Calculated properties

Q: What does r2SCAN+rVV10 give for ZnTe (Pmmn)?
A: The mean atomic volume is 30.0 Å³ per atom.
In the lab, ZnTe (F-43m) shows a volume of 28.08 Å³/atom (diffraction).

Q: What does r²SCAN give for Rh4TiSc3 (P4/mmm)?
A: The mean atomic volume is 16.1 Å³ per atom.

Q: What does r2SCAN+U+rVV10 give for Mn3ZnO10 (P-1)?
A: The mean atomic volume is 12.7 Å³ per atom.

Task: estimate the r2SCAN+rVV10 result for C8H17NO8 (P-1).
Answer: mean atomic volume 8.0 Å³ per atom